Computed values

CdSn₃O₄ (#99)
functional: PBE+D3
remark: doubtful: it includes the strain energy of another functional's geometry
formation energy: -1.02 eV/atom

ordered In₀.₇₅Ga₀.₂₅P (#8)
functional: PBE
calculated minimum direct energy gap: 0.486 eV
measured: In0.75Ga0.25P (P63mc): band gap 1.6 eV (nanostructure, 10 K, photoluminescence assigned to band-to-band emission)

BaAlSiH (P3m1)
functional: PBE
formation energy: -0.44 eV/atom

Sn₂SiGeSe₈ (#2), at 2 GPa
functional: PET-OMAD-S (machine-learned potential)
atomic volume: 23.3 Å^3/atom